First-principles data

In experiments on unstrained TiO2 (phase not stated), the refractive index is 2.71 (polymorph). In experiments on unstrained TiO2 (rutile, P42/mnm), the electronic permittivity is 7.37 (weighted mean over directions) and the size of the birefringence is 0.2871 (single crystal, at 589 nm, positive uniaxial). PBEsol predicts that TiO2 (space group No. 152) (on the lattice of SnO2) has a minimum optical phonon frequency ω_min at the Γ point (imaginary modes negative) of 96.61 cm-1, an average electronic part of the relative permittivity of 3.976, an orientationally averaged refractive index in the long-wavelength limit of 1.994 and a linear birefringence (e-ray index minus o-ray index) of 0.139.

PBEsol predicts that a sheet of P has a minimum optical phonon frequency ω_min at the Γ point (imaginary modes negative) of 112.1 cm-1.

MACE-MPA-0 (machine-learned potential) gives Mo2ZrN3 (space group No. 12) a minimum optical phonon frequency ω_min at the Γ point (imaginary modes negative) of -101.9 cm-1.

PET-OMat-S (machine-learned potential) predicts that Re2CsP2 (space group No. 139) has a minimum optical phonon frequency ω_min at the Γ point (imaginary modes negative) of 49.36 cm-1.

r2SCAN gives 1T-PdTe2 (at 6 GPa) a minimum optical phonon frequency ω_min at the Γ point (imaginary modes negative) of 84.02 cm-1.

In experiments on unstrained TiSrO3 (Pm-3m), the electronic permittivity is 5.8 (powder, infrared reflectivity fit) and the refractive index is 2.409 (single crystal, at 589 nm). In experiments on unstrained TiSrO3 (phase not stated), the size of the birefringence is 0.0024 (single crystal, fully 18O-substituted, approximate low-temperature maximum, under 1.40 kV/cm along [110], rotating analyzer). PBE predicts that cubic TiSrO3 (+1% biaxial strain in the (001) plane) has a minimum optical phonon frequency ω_min at the Γ point (imaginary modes negative) of -185.6 cm-1, an average electronic part of the relative permittivity of 6.386, an orientationally averaged refractive index in the long-wavelength limit of 2.527 and a linear birefringence (e-ray index minus o-ray index) of 0.017.

PET-MAD-S 1.6 (machine-learned potential) gives TiWO4 (space group No. 119) (-1% biaxial strain in the (001) plane) a minimum optical phonon frequency ω_min at the Γ point (imaginary modes negative) of -90.57 cm-1.

r2SCAN predicts that HfGeO4 (space group No. 65) has a minimum optical phonon frequency ω_min at the Γ point (imaginary modes negative) of 141.2 cm-1.